crystal & symmetry & functional & atomic volume [A^3/atom] & experiment \\
\hline
β-magnesium molybdate & C2/m, monoclinic & r2SCAN+D4 & 13.3 & volume 13.23 Å³/atom (293 K, diffraction) \\
BaCrO4 & Pnma & PBEsol & 15.0 & volume 15.38 Å³/atom (diffraction) \\